compound	space group	system	theory	volume [Å³/atom]	observed
PtTaS<sub>4</sub>	P2/m	-	rev-vdW-DF2	19.9	-
TiSnSe4	P3m1	+1% biaxial strain in the (0001) plane	LDA	22.9	-
VInGe<sub>2</sub>	R3m	-	GGA-PBEsol	18.5	-
In4P3As	Amm2	-	GFN1-xTB (tight binding)	26.9	-
copper gallium oxide	R3m	(0001) plane strained biaxially by +3%	GGA-PBEsol	12.2	unstrained CuGaO2 (R-3m): volume = 11.32 Å³/atom (diffraction)
Ge<sub>2</sub>SbGaTe<sub>5</sub>	P3m1	(0001) plane strained biaxially by -1.5%	rev-vdW-DF2	27.9	-
Al<sub>2</sub>CrB<sub>6</sub>	R-3m	-	MACE-MPA-0 (machine-learned potential)	8.1	-
CdAuLu<sub>6</sub>	Pm-3	6 GPa	MACE-MPA-0 (machine-learned potential)	23.6	-
wurtzite magnesium oxide	P6<sub>3</sub>mc	-	GGA-PBEsol	11.8	MgO (Fm-3m): volume = 9.44 Å³/atom (diffraction)
Ti<sub>2</sub>CO<sub>2</sub>	I-4m2	(110) plane strained biaxially by +1.2%	PET-OMat-S+D3(BJ) (machine-learned potential)	12.3	-
B2 ZrCu	-	uniaxial strain ∥ [110]: +0.8%	GGA-PBE	17.5	-
Ni<sub>3</sub>CoSi<sub>8</sub>	I4/mmm	-	r²SCAN	12.8	-